Computed values

Task: estimate the HSE06 result for tetragonal FeGa2MnNi4 (space group P4/mmm, no. 123) (+1% strain applied along the [001] axis) (remark: doubtful: it relaxed to a cell whose proportions differ from the given one's by over 8%).
Answer: total magnetic moment per atom 1.20 μB/atom

Task: estimate the PBEsol result for monoclinic Co3Cu2Ru2 (space group C2/m, no. 12) (keeping the Co3Ni2Cu2 lattice).
Answer: total magnetic moment per atom 0.43 μB/atom

Task: estimate the HSE06 result for tetragonal CoFe4Ni15 (space group P4/mmm, no. 123) (at 3 GPa).
Answer: total magnetic moment per atom 1.40 μB/atom

Q: What does SCAN+rVV10 give for tetragonal Fe2NpSi2 (space group I4/mmm, no. 139) ((001)-plane biaxial strain: +4.5%) (remark: doubtful)?
A: The total magnetic moment per atom is 0.06 μB/atom.

Task: estimate the PBEsol result for cubic cobalt monoxide (CoO) (space group F-43m, no. 216) (moments at tetrahedral angles) (remark: doubtful).
Answer: total magnetic moment per atom 0.00 μB/atom

Q: What does r2SCAN give for tetragonal CoIrNb2Ni8 (space group P-4m2, no. 115) (under uniaxial strain of +1.6% in the [100] direction, other dimensions fixed)?
A: The total magnetic moment per atom is 0.35 μB/atom.

Task: estimate the PBEsol result for trigonal Ni5Rh4Ru (space group P3m1, no. 156) ((0001)-plane biaxial strain: +2.25%) (remark: doubtful).
Answer: total magnetic moment per atom 0.37 μB/atom

Task: estimate the PBEsol result for CrCo5Cu2 (space group I4/mmm) (remark: doubtful).
Answer: total magnetic moment per atom 0.50 μB/atom

Task: estimate the PBEsol result for hexagonal Co3FeNi3 (space group P63/m, no. 176) ((0001)-plane biaxial strain: -2.4%).
Answer: total magnetic moment per atom 1.32 μB/atom

Task: estimate the r2SCAN result for cubic FeMnPtSn (space group F-43m, no. 216) (at 4 GPa).
Answer: total magnetic moment per atom 1.34 μB/atom

Task: estimate the AM05 result for CoNi5 (space group P4/mmm) (+1.5% biaxial strain in the (001) plane).
Answer: total magnetic moment per atom 0.79 μB/atom

Q: What does HSEsol give for monoclinic Br2FeI2Li (space group C2, no. 5) ((001)-plane biaxial strain: +1.5%)?
A: The total magnetic moment per atom is 0.00 μB/atom.

Task: estimate the LDA result for cubic manganese monogermanide (MnGe) (space group P213, no. 198) ((111)-plane biaxial strain: +2%).
Answer: total magnetic moment per atom 1.01 μB/atom
When unstrained MnGe (B20, P213) is measured, the saturation moment per atom is 0.95 μB (in a saturating field, 5 K, approximate; field-induced technical saturation above about 13 T, helimagnet, magnetization curves).

Q: What does PBEsol+SOC give for L10 CoPt (space group P4/mmm, no. 123) ((001)-plane biaxial strain: -1.5%)?
A: The total magnetic moment per atom is 1.05 μB/atom.
Measurements on unstrained CoPt (P4/mmm) find a net moment of 1.2 μB/atom.

Q: What does HSE06 give for LiNi2IO6 (space group R3)?
A: The total magnetic moment per atom is 0.00 μB/atom.

Task: estimate the MS-B86bl result for tetragonal In3Mn2Ni (space group P4/mmm, no. 123).
Answer: total magnetic moment per atom 1.10 μB/atom